First-principles data

[r2SCAN meta-GGA] tetragonal MgSe2Zn in P-4m2: direction-averaged lattice contribution to the thermal conductivity at 300 K = 15.53 W m-1 K-1, κ_L perpendicular to c at 300 K = 16.22 W m-1 K-1, κ_L along the c axis at 300 K = 14.14 W m-1 K-1, isotropic average of the lattice thermal conductivity tensor at 300 K in the absence of isotopic disorder = 16.56 W m-1 K-1
[r2SCAN meta-GGA] rhombohedral Mg3Se4Zn in R-3m, at 10 GPa: direction-averaged lattice contribution to the thermal conductivity at 300 K = 4.979 W m-1 K-1, κ_L perpendicular to c at 300 K = 4.870 W m-1 K-1, κ_L along the c axis at 300 K = 5.197 W m-1 K-1, isotropic average of the lattice thermal conductivity tensor at 300 K in the absence of isotopic disorder = 5.108 W m-1 K-1
[PET-OMAD-S (machine-learned potential)] Sn in C2/m (remark: metallic, and in good metals electrons carry most of the heat; the lattice part leaves out scattering by electrons, so may be too high): direction-averaged lattice contribution to the thermal conductivity at 300 K = 2.869 W m-1 K-1, isotropic average of the lattice thermal conductivity tensor at 300 K in the absence of isotopic disorder = 2.906 W m-1 K-1; vs expt.: Sn (tetragonal, I41/amd): thermal conductivity = 0.64 W/(cm K) (298 K)
[PET-OMat-S (machine-learned potential)] 2H-silver aluminate: direction-averaged lattice contribution to the thermal conductivity at 300 K = 35.29 W m-1 K-1, κ_L perpendicular to c at 300 K = 37.21 W m-1 K-1, κ_L along the c axis at 300 K = 31.46 W m-1 K-1, isotropic average of the lattice thermal conductivity tensor at 300 K in the absence of isotopic disorder = 35.78 W m-1 K-1
[DFT (PBEsol)] Be3ZnSe4 in P-43m (remark: doubtful: two programs disagree under PBEsol): direction-averaged lattice contribution to the thermal conductivity at 300 K = 28.74 W m-1 K-1, isotropic average of the lattice thermal conductivity tensor at 300 K in the absence of isotopic disorder = 33.11 W m-1 K-1
[PET-OMAD-S (machine-learned potential)] Zr2TiHfO8 in C222: direction-averaged lattice contribution to the thermal conductivity at 300 K = 5.536 W m-1 K-1, isotropic average of the lattice thermal conductivity tensor at 300 K in the absence of isotopic disorder = 5.552 W m-1 K-1
[PET-OMat-S (machine-learned potential)] Ga2AlPAs2 in I-4m2, at 0.5 GPa: direction-averaged lattice contribution to the thermal conductivity at 300 K = 34.22 W m-1 K-1, κ_L perpendicular to c at 300 K = 38.44 W m-1 K-1, isotropic average of the lattice thermal conductivity tensor at 300 K in the absence of isotopic disorder = 34.92 W m-1 K-1
[PET-OMat-S (machine-learned potential)] hexagonal AlAs3Ga2 in P63mc: direction-averaged lattice contribution to the thermal conductivity at 300 K = 26.01 W m-1 K-1, κ_L perpendicular to c at 300 K = 28.81 W m-1 K-1, κ_L along the c axis at 300 K = 20.40 W m-1 K-1, isotropic average of the lattice thermal conductivity tensor at 300 K in the absence of isotopic disorder = 26.38 W m-1 K-1
[PET-OMAD-S (machine-learned potential)] rhombohedral SSe4Zn5 in R3m: direction-averaged lattice contribution to the thermal conductivity at 300 K = 14.11 W m-1 K-1, κ_L perpendicular to c at 300 K = 15.18 W m-1 K-1, κ_L along the c axis at 300 K = 11.97 W m-1 K-1, isotropic average of the lattice thermal conductivity tensor at 300 K in the absence of isotopic disorder = 14.65 W m-1 K-1
[PET-MAD-S 1.6 (machine-learned potential)] tetragonal B2PSb in P-4m2, applied [110]–[001] shear of +1.12%: direction-averaged lattice contribution to the thermal conductivity at 300 K = 181.2 W m-1 K-1, κ_L perpendicular to c at 300 K = 196.7 W m-1 K-1, κ_L along the c axis at 300 K = 150.1 W m-1 K-1, isotropic average of the lattice thermal conductivity tensor at 300 K in the absence of isotopic disorder = 236.0 W m-1 K-1
[PET-OMAD-S (machine-learned potential)] spinel cadmium gallate in Fd-3m: direction-averaged lattice contribution to the thermal conductivity at 300 K = 10.47 W m-1 K-1, isotropic average of the lattice thermal conductivity tensor at 300 K in the absence of isotopic disorder = 10.60 W m-1 K-1
[PET-OMat-S (machine-learned potential)] trigonal AlN2Sc in P3m1, at 7.5 GPa: direction-averaged lattice contribution to the thermal conductivity at 300 K = 66.64 W m-1 K-1, κ_L perpendicular to c at 300 K = 69.75 W m-1 K-1, κ_L along the c axis at 300 K = 60.40 W m-1 K-1, isotropic average of the lattice thermal conductivity tensor at 300 K in the absence of isotopic disorder = 66.67 W m-1 K-1
[r2SCAN meta-GGA] rock-salt magnesium selenide: direction-averaged lattice contribution to the thermal conductivity at 300 K = 11.66 W m-1 K-1, isotropic average of the lattice thermal conductivity tensor at 300 K in the absence of isotopic disorder = 12.05 W m-1 K-1
[r2SCAN meta-GGA] cubic Mg3Te4Zn in P-43m: direction-averaged lattice contribution to the thermal conductivity at 300 K = 11.64 W m-1 K-1, isotropic average of the lattice thermal conductivity tensor at 300 K in the absence of isotopic disorder = 12.14 W m-1 K-1
[PET-OMat-S (machine-learned potential)] rutile tin dioxide: direction-averaged lattice contribution to the thermal conductivity at 300 K = 34.67 W m-1 K-1, κ_L perpendicular to c at 300 K = 28.66 W m-1 K-1, κ_L along the c axis at 300 K = 46.67 W m-1 K-1, isotropic average of the lattice thermal conductivity tensor at 300 K in the absence of isotopic disorder = 36.49 W m-1 K-1; vs expt.: thermal conductivity = 0.311 W/(cm K) (ceramic, 315 K, 98 wt% SnO2, bulk density 6.5 g/cm3), thermal conductivity = 55 W/(m K) (rutile, in the basal plane), thermal conductivity = 98 W/(m K) (along c, 300 K)
[PET-OMat-S+D3(BJ) (machine-learned potential)] InAlP2 in P-4m2, +1% biaxial strain in the (001) plane: direction-averaged lattice contribution to the thermal conductivity at 300 K = 35.53 W m-1 K-1, κ_L perpendicular to c at 300 K = 40.40 W m-1 K-1, κ_L along the c axis at 300 K = 25.79 W m-1 K-1, isotropic average of the lattice thermal conductivity tensor at 300 K in the absence of isotopic disorder = 35.62 W m-1 K-1